Simulation summary

In experiments on CdSe (wurtzite, P63mc), the thermal conductivity is 0.09 W/(cm K) (300 K). PBEsol predicts that zinc-blende CdSe in F-43m has an isotropic average of the lattice thermal conductivity tensor at 300 K of 9.045 W/m-K and an average lattice thermal conductivity of the isotopically pure crystal at 300 K of 9.369 W/m-K.
As measured, unstrained ZnS (F-43m) has a thermal conductivity of 27 W/(m K) (m-ZnS grade). As measured, unstrained ZnS (sphalerite, F-43m) has a thermal conductivity of 26.6 W/(m K) (single crystal, 273 K). As measured, unstrained ZnS (wurtzite, P63mc) has a thermal conductivity of 27 W/(m K) (in the basal plane). r2SCAN predicts that wurtzite ZnS (ε_[1-100] = +1.5%, uniaxial) has an isotropic average of the lattice thermal conductivity tensor at 300 K of 32.42 W/m-K, a κph(300 K) perpendicular to the c axis of 32.46 W/m-K, a lattice contribution to the c-axis thermal conductivity at 300 K of 32.35 W/m-K and an average lattice thermal conductivity of the isotopically pure crystal at 300 K of 35.53 W/m-K.
PBEsol predicts that zincblende MgTe has an isotropic average of the lattice thermal conductivity tensor at 300 K of 11.16 W/m-K and an average lattice thermal conductivity of the isotopically pure crystal at 300 K of 11.51 W/m-K.
PBEsol gives ZnCN2 in R-3m (remark: doubtful: two programs disagree under PBEsol) an isotropic average of the lattice thermal conductivity tensor at 300 K of 4.976 W/m-K, a κph(300 K) perpendicular to the c axis of 4.194 W/m-K, a lattice contribution to the c-axis thermal conductivity at 300 K of 6.541 W/m-K and an average lattice thermal conductivity of the isotopically pure crystal at 300 K of 5.008 W/m-K.
Measurements on GaSe (P-6m2) find a thermal conductivity of 16.2 W/(m K) (single crystal, in the basal plane, 300 K, read from curves of Guseinov & Rasulov 1966) and a thermal conductivity of 2 W/(m K) (single crystal, along c, 300 K, read from curves of Guseinov & Rasulov 1966). r2SCAN+D3(BJ) gives beta-GaSe an isotropic average of the lattice thermal conductivity tensor at 300 K of 18.38 W/m-K, a κph(300 K) perpendicular to the c axis of 26.61 W/m-K, a lattice contribution to the c-axis thermal conductivity at 300 K of 1.919 W/m-K and an average lattice thermal conductivity of the isotopically pure crystal at 300 K of 19.40 W/m-K.
PET-OMat-S (machine-learned potential) predicts that ordered Sn0.125Si0.875 in I-42m (at 1 gigapascals) has an isotropic average of the lattice thermal conductivity tensor at 300 K of 36.99 W/m-K, a κph(300 K) perpendicular to the c axis of 39.34 W/m-K, a lattice contribution to the c-axis thermal conductivity at 300 K of 32.30 W/m-K and an average lattice thermal conductivity of the isotopically pure crystal at 300 K of 40.19 W/m-K.
r2SCAN gives ordered Mg0.5Zn0.5O in R3m an isotropic average of the lattice thermal conductivity tensor at 300 K of 42.82 W/m-K, a κph(300 K) perpendicular to the c axis of 48.19 W/m-K, a lattice contribution to the c-axis thermal conductivity at 300 K of 32.08 W/m-K and an average lattice thermal conductivity of the isotopically pure crystal at 300 K of 46.74 W/m-K.
PET-MAD-S 1.6 (machine-learned potential) gives ordered AlP0.25As0.5Sb0.25 in R3m (ε_[0001] = +2%, uniaxial) an isotropic average of the lattice thermal conductivity tensor at 300 K of 30.82 W/m-K, a κph(300 K) perpendicular to the c axis of 38.00 W/m-K and an average lattice thermal conductivity of the isotopically pure crystal at 300 K of 31.10 W/m-K.
PET-OMat-S (machine-learned potential) predicts that MgCdTe2 in R3m has an isotropic average of the lattice thermal conductivity tensor at 300 K of 5.850 W/m-K, a κph(300 K) perpendicular to the c axis of 6.159 W/m-K, a lattice contribution to the c-axis thermal conductivity at 300 K of 5.232 W/m-K and an average lattice thermal conductivity of the isotopically pure crystal at 300 K of 5.981 W/m-K.
PET-OMAD-S (machine-learned potential) gives Mg2ZnO3 in Pmmm an isotropic average of the lattice thermal conductivity tensor at 300 K of 11.11 W/m-K and an average lattice thermal conductivity of the isotopically pure crystal at 300 K of 11.40 W/m-K.
PET-MAD-S 1.6 (machine-learned potential) gives LiZnSb in F-43m an isotropic average of the lattice thermal conductivity tensor at 300 K of 5.532 W/m-K and an average lattice thermal conductivity of the isotopically pure crystal at 300 K of 5.635 W/m-K.
PET-MAD-S 1.6+D3(BJ) (machine-learned potential) gives ZnGa2GeN4 in I-42m (+4.5% isotropic strain within the (001) plane) an isotropic average of the lattice thermal conductivity tensor at 300 K of 63.28 W/m-K, a κph(300 K) perpendicular to the c axis of 64.22 W/m-K, a lattice contribution to the c-axis thermal conductivity at 300 K of 61.42 W/m-K and an average lattice thermal conductivity of the isotopically pure crystal at 300 K of 68.59 W/m-K.
PET-MAD-S 1.6+D3(BJ) (machine-learned potential) predicts that ordered MgSe0.5Te0.5 in P3m1 has an isotropic average of the lattice thermal conductivity tensor at 300 K of 11.17 W/m-K, a κph(300 K) perpendicular to the c axis of 11.72 W/m-K, a lattice contribution to the c-axis thermal conductivity at 300 K of 10.05 W/m-K and an average lattice thermal conductivity of the isotopically pure crystal at 300 K of 11.81 W/m-K.
Experimentally, TlBiS2 (R-3m) at ambient pressure has a thermal conductivity of 0.875 W/(m K) (300 K). PET-OMat-S (machine-learned potential) predicts that TlBiS2 in R-3m (at 1 gigapascals) (remark: doubtful) has an isotropic average of the lattice thermal conductivity tensor at 300 K of 1.141 W/m-K, a κph(300 K) perpendicular to the c axis of 1.246 W/m-K, a lattice contribution to the c-axis thermal conductivity at 300 K of 0.932 W/m-K and an average lattice thermal conductivity of the isotopically pure crystal at 300 K of 1.142 W/m-K.
PET-OMAD-S (machine-learned potential) predicts that B4P2AsSb in Pmm2 (at 20 gigapascals) has an isotropic average of the lattice thermal conductivity tensor at 300 K of 200.6 W/m-K and an average lattice thermal conductivity of the isotopically pure crystal at 300 K of 225.3 W/m-K.
PET-OMat-S (machine-learned potential) gives ordered CdSe0.25Te0.75 in P3m1 an isotropic average of the lattice thermal conductivity tensor at 300 K of 3.490 W/m-K, a κph(300 K) perpendicular to the c axis of 3.502 W/m-K, a lattice contribution to the c-axis thermal conductivity at 300 K of 3.468 W/m-K and an average lattice thermal conductivity of the isotopically pure crystal at 300 K of 3.528 W/m-K.
PET-OMAD-S+D3(BJ) (machine-learned potential) gives GaAl4P5 in I-4 (+0.8% biaxial strain in the (001) plane) an isotropic average of the lattice thermal conductivity tensor at 300 K of 34.48 W/m-K, a κph(300 K) perpendicular to the c axis of 35.32 W/m-K, a lattice contribution to the c-axis thermal conductivity at 300 K of 32.81 W/m-K and an average lattice thermal conductivity of the isotopically pure crystal at 300 K of 35.05 W/m-K.
Measurements on SiO2 (amorphous, fused silica) find a thermal conductivity of 1.4 W/(m K) (bulk). r2SCAN gives SiO2 in Pnma an isotropic average of the lattice thermal conductivity tensor at 300 K of 22.81 W/m-K and an average lattice thermal conductivity of the isotopically pure crystal at 300 K of 22.90 W/m-K.
In the lab, Ta2O5 (phase not stated) shows a thermal conductivity of 0.2 W/(m K) (thin film coating, photothermal displacement). r2SCAN predicts that Ta2O5 in Pmmn (+1.6% biaxial strain in the (100) plane) has an isotropic average of the lattice thermal conductivity tensor at 300 K of 13.14 W/m-K and an average lattice thermal conductivity of the isotopically pure crystal at 300 K of 13.15 W/m-K.
PET-OMat-S (machine-learned potential) gives Cd5ZnS6 in P3m1 an isotropic average of the lattice thermal conductivity tensor at 300 K of 7.949 W/m-K, a κph(300 K) perpendicular to the c axis of 7.472 W/m-K, a lattice contribution to the c-axis thermal conductivity at 300 K of 8.904 W/m-K and an average lattice thermal conductivity of the isotopically pure crystal at 300 K of 8.222 W/m-K.
PET-OMAD-S (machine-learned potential) predicts that HfSnO4 in Cmmm has an isotropic average of the lattice thermal conductivity tensor at 300 K of 27.64 W/m-K and an average lattice thermal conductivity of the isotopically pure crystal at 300 K of 28.13 W/m-K.
In the lab, GaN (P63mc) shows a thermal conductivity of 2 W/(cm K) (single crystal, 1e+18 carriers per cm³, in the basal plane, 298 K, n-type, laser flash). In the lab, unstrained GaN (P63mc) shows a thermal conductivity of 200 W/(m K) (along c). In the lab, unstrained GaN (wurtzite, P63mc) shows a thermal conductivity of 2.2 W/(cm K) (300 K). PET-MAD-S 1.6 (machine-learned potential) predicts that GaN (ε_[1-100] = +2.4%, uniaxial) has an isotropic average of the lattice thermal conductivity tensor at 300 K of 194.5 W/m-K, a κph(300 K) perpendicular to the c axis of 196.5 W/m-K, a lattice contribution to the c-axis thermal conductivity at 300 K of 190.5 W/m-K and an average lattice thermal conductivity of the isotopically pure crystal at 300 K of 262.5 W/m-K.
PBEsol gives 2H delafossite InCuO2 an isotropic average of the lattice thermal conductivity tensor at 300 K of 26.06 W/m-K, a κph(300 K) perpendicular to the c axis of 22.52 W/m-K, a lattice contribution to the c-axis thermal conductivity at 300 K of 33.15 W/m-K and an average lattice thermal conductivity of the isotopically pure crystal at 300 K of 26.61 W/m-K.
Experiment gives GaSb (cubic, F-43m) a thermal conductivity of 0.33 W/(cm K) (300 K). Experiment gives GaSb (zincblende, F-43m) a thermal conductivity of 35 W/(m K) (300 K). PBEsol gives wurtzite GaSb in P63mc an isotropic average of the lattice thermal conductivity tensor at 300 K of 24.84 W/m-K, a κph(300 K) perpendicular to the c axis of 24.52 W/m-K, a lattice contribution to the c-axis thermal conductivity at 300 K of 25.49 W/m-K and an average lattice thermal conductivity of the isotopically pure crystal at 300 K of 25.38 W/m-K.